Simulation summary

formula; space group; theory; bulk modulus [GPa]; expt.
Hf3Nb2Sb3; P4/nmm; DFT-r2SCAN; 121; -
Nb2N3; P-4m2; DFT-r2SCAN; 330; Nb2N3 (Pnma): bulk modulus 300 GPa (compression in a diamond anvil cell)
Pd8InB; R-3; DFT-r2SCAN; 168; -
GdSnI8O23F; P1; r2SCAN+rVV10; 36; -